GGA-PBE predicts that wurtzite boron nitride (under uniaxial strain of -3% in the [0001] direction) has an electron effective mass m* of 0.40 m_0.

GGA-PBE gives AuSbZr2O6 (P4/mmm) a calculated electronic band gap of 0.00 eV.

PET-OMat-S (machine-learned potential) predicts that WMoO5 (Amm2) has a bulk modulus K of 176 GPa.

RPBE predicts that karelianite (vanadium sesquioxide) (remark: doubtful: it includes the strain energy of another functional's geometry) has a heat of formation of -2.02 eV per atom. When V2O3 (R-3c) is measured, the formation enthalpy is -1219.6 kJ/mol (rhombohedral, 298 K).

mBJ predicts that CaSrTi2O6 (P4/mmm) has an electron effective mass m* of 0.75 m_0.

GGA-PBE gives CsLiTeO4 (I-4) (remark: without LO-TO splitting) a maximum zone-center phonon frequency (no LO-TO splitting) of 770 cm-1.

GW (G0W0 from PBE) gives InGaAlP3 (P3m1) (under uniaxial strain of -1.5% in the [1-100] direction) a calculated lowest direct bandgap of 1.616 eV.

GGA-PBE predicts that La3ScAg4 (Im-3m) has a V/N of 26.2 Å³/atom.

PET-OMAD-S (machine-learned potential) predicts that HfCoNi2Si4 (Pm) (P = 20 GPa) (remark: doubtful: it relaxed to a cell whose proportions differ from the given one's by over 8%) has a V/N of 11.6 Å³/atom.

MACE-MPA-0 (machine-learned potential) predicts that Hf3TaC4 (Pm-3m) has an isotropic shear modulus μ (Hill approximation) of 223.3 GPa, a VRH Young's modulus of 540.0 GPa, an elastic constant C11 of 634.4 GPa, an elastic constant C12 of 147.0 GPa, an elastic constant C44 of 210.6 GPa and an isotropic Poisson ratio (VRH) of 0.209.

GGA-PBEsol gives MgCd2HgS4 (P1) a V/N of 24.4 Å³/atom.

LDA gives AuSbTe2 (R3m) (-0.5% biaxial strain in the (0001) plane) a density of states N(E) averaged over approximately E_F ± 0.2 eV of 0.558 states/eV per atom and an average Fermi velocity of 8.744 10⁵ m/s.

GGA-PBEsol predicts that GaAlN2 (R3m) has a V/N of 10.9 Å³/atom.

GGA-PBE predicts that Cd2SeTe (R3m) (-2% biaxial strain in the (0001) plane) has a V/N of 32.1 Å³/atom.

HSE06@PBE gives ZnTe (F-43m) (+1% biaxial strain in the (001) plane) a calculated electronic band gap of 1.80 eV. Experimentally, unstrained ZnTe (F-43m) has a band gap of 2.39 eV (2 K).

GGA-PBEsol gives CdHgTe2 (R3m) (+4.5% strain along the [0001] axis, no transverse cell relaxation) a mean nearest-neighbor separation of 2.845 Å, a minimum distance from Cd to its nearest neighbors of 2.840 Å and a longest Cd bond length in the first coordination shell of 2.877 Å.